Calculated properties

We ran RPBE on monoclinic Mo3Ag [P2/m] (-1.5% uniaxial deformation along [100]) and found that its N(E) within ~0.2 eV of EF is 0.772 states/eV per atom, its E_strain is 1.574 meV per atom and its uniaxial tensile stress (negative in compression) is -2.083 GPa.
We ran r2SCAN on tetragonal PbHfSb2S2 [P4mm] (remark: doubtful) and found that its N(E) within ~0.2 eV of EF is 0.017 states/eV per atom.
When trigonal TiMoS3Se [P3m1] (-1.5% uniaxial deformation along [11-20]) is calculated with LDA (VWN), the N(E) within ~0.2 eV of EF is 0.237 states/eV per atom.
We ran PBE on rhombohedral Ta2Nb2WB5 [R-3m] (constrained to the Ta2Nb2WC5 lattice) and found that its N(E) within ~0.2 eV of EF is 0.238 states/eV per atom.
We ran optB88-vdW on 1T-TaS2 and found that its N(E) within ~0.2 eV of EF is 0.536 states/eV per atom and its average vF is 4.938 10⁵ m/s.
We ran PBEsol+SOC on W2CSi [R-3m] and found that its N(E) within ~0.2 eV of EF is 0.499 states/eV per atom and its average vF is 4.855 10⁵ m/s.
When hexagonal ReSTe [P6_3mc] is calculated with rev-vdW-DF2, the N(E) within ~0.2 eV of EF is 0.771 states/eV per atom.
We ran PBEsol on rhombohedral NiAl [R-3m] (C2/m starting geometry) and found that its N(E) within ~0.2 eV of EF is 0.396 states/eV per atom, its average vF is 6.297 10⁵ m/s and its energy per atom referenced to the CuPt-type structure is 0.940 meV per atom.
When θ-TaN [P-6m2] (+3.6% uniaxial strain along [0001], other dimensions held) is calculated with PBEsol, the N(E) within ~0.2 eV of EF is 0.032 states/eV per atom, the E_strain is 34.42 meV per atom and the uniaxial tensile stress (negative in compression) is 27.84 GPa.
We ran revTPSS on Na6CSe [P-6m2] and found that its N(E) within ~0.2 eV of EF is 0.200 states/eV per atom.
When monoclinic TiPt3Si4 [Pm] (+3% biaxial strain in (001), no Poisson relaxation) is calculated with PBE, the N(E) within ~0.2 eV of EF is 0.579 states/eV per atom, the E_strain is 27.61 meV per atom and the mean biaxial stress (tension positive) is 8.756 GPa.
When CdI2-type TiTe2 (-1.6% (0001) biaxial strain) is calculated with rev-vdW-DF2, the N(E) within ~0.2 eV of EF is 0.503 states/eV per atom, the average vF is 4.421 10⁵ m/s, the E_strain is 4.207 meV per atom and the mean biaxial stress (tension positive) is -1.589 GPa.
When hexagonal WC2 [P6_222] is calculated with PW91, the N(E) within ~0.2 eV of EF is 0.316 states/eV per atom.
We ran PBEsol on MnFeCo3Pt3 [R-3m] and found that its N(E) within ~0.2 eV of EF is 0.976 states/eV per atom, its spin polarisation of the electronic states near the Fermi level is -42.51 % and its largest atomic spin magnetic moment is 3.031 μ_B.
When rhombohedral PtNi3Al4 [R3] is calculated with PW91 (remark: doubtful), the N(E) within ~0.2 eV of EF is 0.258 states/eV per atom.
We ran PBE+D3(BJ) on hexagonal WVS4 [P-6m2] and found that its N(E) within ~0.2 eV of EF is 0.303 states/eV per atom, its spin polarisation of the electronic states near the Fermi level is -38.28 % and its largest atomic spin magnetic moment is 0.709 μ_B.
We ran PBE+D3(BJ) on trigonal TaMoS2Te2 [P3m1] (at a pressure of 1 GPa) and found that its N(E) within ~0.2 eV of EF is 0.628 states/eV per atom.
We ran MS2 on hexagonal AgAl [P6_3/mmc] (constrained to the CoAl lattice) and found that its N(E) within ~0.2 eV of EF is 0.258 states/eV per atom.
We ran RPBE on cubic Ta [Im-3m] and found that its N(E) within ~0.2 eV of EF is 1.373 states/eV per atom and its average vF is 5.720 10⁵ m/s.
We ran LDA+U on tetragonal Cd2CuO2Cl2 [I4/mmm] and found that its N(E) within ~0.2 eV of EF is 0.150 states/eV per atom.
When trigonal ordered In0.5Ga0.5O [P3m1] is calculated with PBE (remark: doubtful), the N(E) within ~0.2 eV of EF is 0.124 states/eV per atom.
We ran LDA on trigonal TiS2 [P-3m1] (-3% (0001) biaxial strain) and found that its N(E) within ~0.2 eV of EF is 0.252 states/eV per atom, its average vF is 4.731 10⁵ m/s, its E_strain is 19.33 meV per atom and its mean biaxial stress (tension positive) is -6.115 GPa.
In experiments on unstrained Pr2CuO4 (I4/mmm), the ordered moment is 0.45 μB (single crystal, for Cu, 20 K, single-crystal neutron diffraction). When T′-Pr2CuO4 (+2.4% biaxial strain in (001), no Poisson relaxation) is calculated with r2SCAN, the N(E) within ~0.2 eV of EF is 0.460 states/eV per atom, the spin polarisation of the electronic states near the Fermi level is 82.79 % and the largest atomic spin magnetic moment is 1.723 μ_B.
When L10 NiZn [P4/mmm] is calculated with PBEsol, the N(E) within ~0.2 eV of EF is 0.313 states/eV per atom and the average vF is 7.230 10⁵ m/s.
When rhombohedral ZrSSe [R3m] is calculated with PBE (remark: doubtful), the N(E) within ~0.2 eV of EF is 0.148 states/eV per atom.
We ran LDA on monoclinic PdPtCo2O4 [C2/m] (+2% (010) biaxial strain) and found that its N(E) within ~0.2 eV of EF is 0.207 states/eV per atom and its mean biaxial stress (tension positive) is 10.58 GPa.
We ran PBE on tetragonal YNi2B2C [I4/mmm] (at a pressure of 5 GPa) and found that its N(E) within ~0.2 eV of EF is 0.487 states/eV per atom.
We ran PBE on a two-dimensional structure of ReSeTe and found that its N(E) within ~0.2 eV of EF is 0.886 states/eV per atom.
When rhombohedral PbBi [R-3m] is calculated with PBE, the N(E) within ~0.2 eV of EF is 0.555 states/eV per atom and the average vF is 11.46 10⁵ m/s.
When hexagonal ordered Pd2Ge0.5Si0.5 [P-6m2] (at a pressure of 4.5 GPa) is calculated with revPBE, the N(E) within ~0.2 eV of EF is 0.490 states/eV per atom.
When hexagonal TiMoTe4 [P-6m2] is calculated with r2SCAN+SOC, the N(E) within ~0.2 eV of EF is 0.238 states/eV per atom.
When rhombohedral Cu5F3Cl2 [R-3m] (at a pressure of 3 GPa) is calculated with LDA, the N(E) within ~0.2 eV of EF is 0.316 states/eV per atom.